| formula | space group | system | expt. | theory | result |
|---|---|---|---|---|---|
| rhombohedral Nb2Ni3Si (niobium nickel silicide) | R-3m, no. 166 | - | - | r2SCAN + SOC | orbital moments (spins along c, Nb) -0.003 μB; orbital moments (spins along a, Nb) -0.004 μB |
| hexagonal Ti3IrPtIn3 intermetallic | P-6, no. 174 | - | - | DFT (r2SCAN) | quadrupole coupling size (Ir) 247 MHz; highest NQR line (Ir) 130 MHz; field gradient Vzz (Pt) 8.43 ×10²¹ V/m²; field gradient's asymmetry (Pt) 0.24 |
| monoclinic Y8IrAu2 intermetallic | C2/m, no. 12 | - | - | DFT (r2SCAN) | quadrupole coupling size (Au) 285 MHz; highest NQR line (Au) 149 MHz |
| orthorhombic Fe3Zn5 intermetallic | Cmmm, no. 65 | - | - | r2SCAN + SOC | magnetic anisotropy constant 0.31 MJ/m³; magnetic anisotropy energy 0.067 meV per magnetic atom; magnetic anisotropy field 0.96 T; magnetic hardness parameter 0.76; bound on the energy product 135 kJ/m³ |
| tetragonal Ti2FeNi9 intermetallic | P4/mmm, no. 123 | - | - | r2SCAN + SOC | magnetic anisotropy constant -0.060 MJ/m³; magnetic anisotropy energy -0.025 meV per magnetic atom |
| hexagonal LaPdAu intermetallic | P-62m, no. 189 | - | - | DFT (r2SCAN) | quadrupole coupling size (Au) 193 MHz; highest NQR line (Au) 109 MHz |
| monoclinic strontium dialuminate | C2/c, no. 15 | Ti(Al) center, site 8f at 0.17 0.09 0.79, in the growth that favours it most | - | r2SCAN with HSE06 band edges | formation energy with Fermi level in mid gap -0.15 eV |
| monoclinic CuNb3O8 (copper niobium oxide) | P2_1/c, no. 14 | on the r2SCAN structure | smallest direct gap = 1.45 eV (powder, optical absorption edge) | G0W0@r2SCAN, plus r2SCAN's shift by spin-orbit coupling | calculated least direct gap 1.27 eV |
| monoclinic BaYCr2O8 (barium yttrium chromium oxide) | C2, no. 5 | - | - | r2SCAN+U | energy above hull 86 meV/atom; density 3.69 g/cm³ |
| interface of In0.5625Al0.4375P with AlAs0.875P0.125, (001) orientation, at the in-plane lattice constant of In0.5625Al0.4375P | - | - | - | HSE06 + SOC | electron barrier from the first layer into the second -0.218 eV |
| Sc2MgIr4Ga | P4/mmm | - | - | DFT (r2SCAN) | field gradient Vzz (Ir) 2.59 ×10²¹ V/m²; field gradient's asymmetry (Ir) 0.51 |
| trigonal LaYAu2Ga2 intermetallic | P-3m1, no. 164 | - | - | DFT (r2SCAN) | field gradient Vzz (Au) 29.6 ×10²¹ V/m²; field gradient's asymmetry (Au) 0.00; quadrupole coupling size (Au) 391 MHz; highest NQR line (Au) 196 MHz |